DFT results

[a learned potential, on slabs that it relaxed and DFT didn't] AlB2-type vanadium diboride: area-weighted surface energy of the Wulff shape (MLIP-relaxed slabs, no DFT relaxation) = 2.63 J/m2, percentage area of the dominant form in the equilibrium habit, from slabs optimised with a machine-learned interatomic potential and not DFT = 97.6 %, equilibrium crystal shape (ECS) flatness (slabs relaxed by ML potential, not DFT) = 1.1, Wulff shape elongation (MLIP-relaxed slabs, no DFT relaxation) = 1, Wulff particle sphericity Ψ (surface slabs relaxed by a machine-learning force field, not DFT) = 0.89
[the study of doping limits (r2SCAN, against HSE06's band edges)] rhombohedral K4CdAs2 (R-3m): n-type Fermi-level limit below E_C = -1.15 eV, p-type Fermi-level pinning energy above the valence-band maximum = 0.63 eV
[DFT-PBEsol] tetragonal InGe2Bi (I-42d), compare: elements: volume calculated with the PBEsol functional = 30.51 A^3/atom, PBEsol formation enthalpy ΔH_f at 0 K = 0.192 eV/atom
[DFT-r2SCAN] tetragonal MnPt3 (I4/mmm): atomic volume = 15.0 A^3/atom [observed: MnPt3 (Pm-3m): volume = 14.83 Å³/atom (diffraction)]
[r2SCAN+rVV10] trigonal CaCd2P2 (P-3m1): atomic volume = 22.1 A^3/atom [observed: volume = 22.28 Å³/atom (diffraction)]
[r2SCAN+rVV10] orthorhombic TlBi3O4Cl2 (Amm2): bulk modulus B = 50 GPa
[DFT-r2SCAN] orthorhombic ErIrP (Pnma), (1 0 1) slab: surface energy per unit area = 1.24 J/m2
[DFT-r2SCAN] tetragonal Co4Ni3 (I4/mmm): average vacancy-set energy = 1.63 eV
[r2SCAN+rVV10] cubic Ta5W3 (Im-3m), spin-unpolarized: formation energy per atom = -0.06 eV/atom
[DFT-r2SCAN] CuAlP2S6 (P21/c): DOS effective mass of electrons m_de = 0.53 m_0, hole DOS mass = 2.65 m_0, minimum energy separation to the next conduction band for states near the CBM = 0.09 eV, electron effective mass in the lightest direction = 0.36 m_0, heaviest principal electron mass = 1.43 m_0, absolute CBM offset between spin channels = 0.00 eV
[DFT-HSE06] orthorhombic sodium triniobate (Pmmn): atomic volume = 14.3 A^3/atom [observed: volume = 14.05 Å³/atom (diffraction)]
[DFT-r2SCAN] tetragonal Cr3MnAl2 (P4mm), spin-unpolarized: shear modulus G = 130 GPa, tensile modulus = 322 GPa
[r2SCAN+rVV10] tetragonal KTlGeTe5 (I4/mcm): shear modulus G = 13 GPa, tensile modulus = 33 GPa
[r2SCAN+U (on a learned potential's structures, which DFT didn't relax again where its forces were small, with any size correction from that potential's own relaxations)] monoclinic Ni2Ge3O8 (C2/m) (remark: here with no correction for the supercell's size): 3D percolation barrier for vacancy-mediated O migration = 2.13 eV
[DFT-HSE06] orthorhombic La11InGa20O48 (F222): magnetization M = 0.00 μB per atom
[DFT-r2SCAN] Sc2RuPd (P4/mmm): ΔE for the lowest-energy site swap of two unlike atoms = 0.59 eV